Calculated properties

With PBE, we obtain for CdMg2Se2Te2Zn [No. 35] a calculated density of 4.420 g/cm3, an average nearest-neighbor distance of 2.614 Å, a unit-cell parameter a of 8.790 Å, a cell parameter along the b axis of 8.845 Å, a unit-cell parameter c of 6.181 Å and an average distance from Zn to its 4 nearest neighbors of 2.605 Å.
Calculations on vacancy-ordered double perovskite Rb2SnCl6 [Fm-3m] with PBEsol yield a calculated density of 3.235 g/cm3, an average nearest-neighbor distance of 2.696 Å, a unit-cell parameter a of 10.10 Å and an average distance from Rb to its 12 nearest neighbors of 3.573 Å. When it is measured, a = 10.137 Å (diffraction).
With PBEsol, we obtain for ScAlN2 [C2/m] a calculated density of 4.225 g/cm3, an average nearest-neighbor distance of 2.093 Å, a unit-cell parameter a of 10.03 Å, a cell parameter along the b axis of 3.022 Å, a unit-cell parameter c of 5.259 Å and a lattice angle β of the conventional cell of 99.47 deg.
Calculations on CaMg3F8 [Pm-3m] with PBE yield a calculated density of 3.245 g/cm3, an average nearest-neighbor distance of 2.210 Å, a unit-cell parameter a of 5.137 Å, an average distance from Ca to its 8 nearest neighbors of 2.296 Å and an average distance from Mg to its 8 nearest neighbors of 2.202 Å.
Calculations on In6Ga6Te2SSe9 [P31m] with PBE+D3(BJ) yield a calculated density of 5.234 g/cm3, an average nearest-neighbor distance of 2.571 Å, a unit-cell parameter a of 6.791 Å, a unit-cell parameter c of 16.73 Å, an average distance from S to its 3 nearest neighbors of 2.506 Å and an average distance from Te to its 3 nearest neighbors of 2.798 Å.
Calculations on rubidium tetrafluoroaluminate [No. 127] with PBEsol yield a calculated density of 3.791 g/cm3, an average nearest-neighbor distance of 1.985 Å, a unit-cell parameter a of 5.122 Å, a unit-cell parameter c of 6.291 Å and an average distance from Rb to its 8 nearest neighbors of 2.905 Å. In the lab, it shows a = 5.138, c = 6.291 Å (diffraction).
With PBE, we obtain for O6PbSr2Zr [No. 127] a calculated density of 6.438 g/cm3, an average nearest-neighbor distance of 2.222 Å, a unit-cell parameter a of 5.872 Å, a unit-cell parameter c of 8.524 Å and an average distance from Pb to its 6 nearest neighbors of 2.177 Å.
With PBE, we obtain for Mg8Si3Ge [Pm-3m] a calculated density of 2.255 g/cm3, an average nearest-neighbor distance of 2.758 Å, a unit-cell parameter a of 6.372 Å, an average distance from Si to its 8 nearest neighbors of 2.757 Å and an average distance from Ge to its 8 nearest neighbors of 2.767 Å.
Calculations on AlInP2 [No. 8] with PBE yield a calculated density of 3.610 g/cm3, an average nearest-neighbor distance of 2.429 Å, a unit-cell parameter a of 13.41 Å, a cell parameter along the b axis of 4.046 Å, a unit-cell parameter c of 7.016 Å and a lattice angle β of the conventional cell of 99.96 deg.
Calculations on Ta4Nb4CP7 [Imm2] with PBE yield a calculated density of 8.880 g/cm3, an average nearest-neighbor distance of 2.461 Å, a unit-cell parameter a of 6.575 Å, a cell parameter along the b axis of 6.590 Å, a unit-cell parameter c of 11.43 Å and an average distance from P to its 6 nearest neighbors of 2.535 Å.
With PBEsol, we obtain for CdHgS3SeZn2 [No. 6] a calculated density of 5.645 g/cm3, an average nearest-neighbor distance of 2.401 Å, a unit-cell parameter a of 6.893 Å, a cell parameter along the b axis of 3.985 Å, a unit-cell parameter c of 7.014 Å and a lattice angle β of the conventional cell of 109.1 deg.
With r2SCAN, we obtain for Cd3HgMg2Te6 [No. 5] a calculated density of 5.380 g/cm3, an average nearest-neighbor distance of 2.817 Å, a unit-cell parameter a of 6.539 Å, a cell parameter along the b axis of 19.52 Å, a unit-cell parameter c of 6.539 Å and a lattice angle β of the conventional cell of 90.00 deg.